Pt2W in I4/mmm, No. 139
functional: rev-vdW-DF2
remark: doubtful: the average over energy may be far from the value at the Fermi level itself, and can even change the other way
mean density of states in a window of roughly ±0.2 eV centred on EF: 0.562 states/eV per atom

C2HfNV2 in P3m1, No. 156
functional: PET-OMat-S (machine-learned potential)
remark: without LO-TO splitting
ω_max(Γ): 657 1/cm

Sr2Pd2SbAs in C2/m
functional: vdW-DF2
cell volume per atom: 28.0 A^3/atom

magnesia (MgO) in P4_2/mnm, No. 136
functional: DFT-r2SCAN
lattice constant a: 5.490 Å
c-axis length: 3.263 Å
density: 2.722 g/cm^3
mean NN distance: 1.948 Å
minimum distance from Mg to its nearest neighbors: 1.948 Å
longest center-to-vertex distance in the Mg coordination polyhedron: 1.992 Å
experimental value: MgO (magnesia, Fm-3m): density 3.58 g/cm³

BiI6InRb2 in R-3, No. 148
functional: DFT-PBEsol
remark: doubtful
relative permittivity εr (electronic contribution, averaged over directions): 7.270
isotropically averaged refractive index n(λ → ∞): 2.696

Cu3GeSr2 in R-3m, No. 166, on the lattice of Sr2Pd3Ge
functional: DFT-PBEsol
ρ × λ parallel to the c axis: 10.88 10⁻¹⁶ Ω m²

In2Al3As3Sb2 in Imm2
functional: DFT-HSE06
calculated bandgap energy: 1.03 eV

MgO4Zn3 in P3m1, No. 156
functional: CHGNet 0.3.0 (machine-learned potential)
cell volume per atom: 12.4 A^3/atom

Sn4SiGe5 in Imm2, -2% biaxial strain in the (010) plane
functional: DFT-PBEsol
cell volume per atom: 26.4 A^3/atom

CuIn5Y in P4/mmm, No. 123
functional: SevenNet-l3i5 (machine-learned potential)
elastic tensor component C44: 6.23 GPa
isotropic Poisson ratio (VRH): 0.426
longitudinal sound speed in the polycrystalline material: 2.929 km/s
isotropic aggregate VS: 1.053 km/s
elastic-constant Debye temperature TD: 123.6 K

AsO6SbSc2 in R3m, No. 160
functional: DFT-r2SCAN
conduction-band effective mass: 0.79 m_0

CdGaSSb in R3m, No. 160, -2.4% biaxial strain in the (11-20) plane, other dimensions held
functional: DFT-HSE06
mean NN distance: 2.439 Å
minimum distance from Ga to its nearest neighbors: 2.306 Å
longest center-to-vertex distance in the Ga coordination polyhedron: 2.588 Å

SSn2Te in Pmn2_1, No. 31
functional: rVV10
cell volume per atom: 30.3 A^3/atom

BeSTe3Zn3 in Cm, No. 8
functional: SCAN
remark: doubtful: it includes the strain energy of another functional's geometry
ΔEf: -0.57 eV atom⁻¹

ZrHfNbN3 in P3m1, -2.25% biaxial strain in the (0001) plane
functional: DFT (LDA)
mean density of states in a window of roughly ±0.2 eV centred on EF: 0.332 states/eV per atom
avg. in-plane stress (+ = tension): -11.53 GPa

NbW in Cmmm, No. 65, at 2.5 GPa
functional: DFT (LDA)
mean density of states in a window of roughly ±0.2 eV centred on EF: 0.611 states/eV per atom
average Fermi velocity: 7.677 10⁵ m/s

GaMnNi2 in P4/mmm, No. 123, on the lattice of MnIr2Ga
functional: r²SCAN-L
magnetic moment per atom: 1.20 Bohr magnetons per atom
experimental value: unstrained GaMnNi2 (Fm-3m): saturation moment per atom 1.05 μB

Pd2PtSc in P4/mmm, No. 123
functional: DFT (LDA)
ΔEf: -0.97 eV atom⁻¹

CGe5Si2 in P3m1, No. 156, +1.5% uniaxial strain along [11-20]
functional: DFT-r2SCAN
cell volume per atom: 19.5 A^3/atom

Au2V in Cmcm, No. 63
functional: HSEsol
cell volume per atom: 16.4 A^3/atom
experimental value: volume 15.93 Å³/atom (diffraction)

GeZn2 in Fm-3m, No. 225
functional: WC
bulk modulus: 72 GPa

Cl6GeK2Mg in R-3, No. 148
functional: DFT-r2SCAN
remark: without LO-TO splitting
ω_max(Γ): 275 1/cm

Ba2BeN2 in I4/mmm, No. 139, -0.75% uniaxial strain along [100]
functional: DFT-PBEsol
remark: without LO-TO splitting
ω_max(Γ): 1181 1/cm

AlGaSSe2TeZn in P1, No. 1
functional: DFT-PBEsol
hole effective mass mh* harmonically averaged over directions: 0.308 m_0
GH: 24.39 GPa
E_Hill: 61.20 GPa
isotropic Poisson ratio (VRH): 0.255
longitudinal sound speed in the polycrystalline material: 3.986 km/s